Simulation summary

half-Heusler GdPtBi by HSEsol -> magnetization M 2.34 μB/atom [experimental value: saturation moment per atom = 2.167 μB (single crystal, in a saturating field, 1.4 K, high-field magnetisation)]
Li2SrTaNbO7 (space group I4mm), 1 + 1 superlattice by SevenNet-0 (machine-learned potential) -> largest normal-mode wavenumber at the simulation cell's Brillouin-zone center 767.1 cm-1
Sc2SeTe2, sheet, two layers, turned 180°, Te over Se by HSE03 -> calculated band gap 0.95 eV
trigonal Ag2Cu4SnAu (space group No. 156), m/n superlattice, m = 1, n = 1 by LAK (remark: doubtful: it includes the strain energy of another functional's geometry) -> ΔEf 0.27 eV/atom
tetragonal Si3GeSn2 (space group No. 119) by GFN1-xTB (tight binding) -> volume 25.7 A^3/atom
tetragonal perovskite BTO by PBE -> volume 13.3 A^3/atom [experimental value: volume = 12.86 Å³/atom (diffraction)]
trigonal Pb4C2SnGe (space group No. 156), m/n superlattice, m = 2, n = 2 by LDA -> ΔEf 1.00 eV/atom
trigonal TiSnS4 (space group No. 156) by SevenNet-l3i5+D3(BJ) (machine-learned potential) -> volume 20.5 A^3/atom
monoclinic MgZnCd2O4 (space group No. 6), m/n superlattice, m = 2, n = 2 by PBE -> ΔEf -1.51 eV/atom
cobalt(II) chloride, freestanding sheet, bilayer, parallel stacking, Cl over Co by LDA+U -> largest local magnetic moment (spin contribution) 2.641 μ_B
tetragonal AlGaPAs (space group No. 115), m/n superlattice, m = 4, n = 4 by PBEsol -> volume 21.5 A^3/atom
hexagonal Ba6PNBi2 (space group No. 187), m/n superlattice, m = 2, n = 2 by PBE -> ρ 5.433 g/cm^3, mean nearest-neighbour (NN) spacing 3.055 Å, lattice constant a 7.934 Å, lattice parameter c 14.43 Å, average bond length from N to its 6 closest atoms 2.750 Å, average bond length from P to its 6 closest atoms 3.015 Å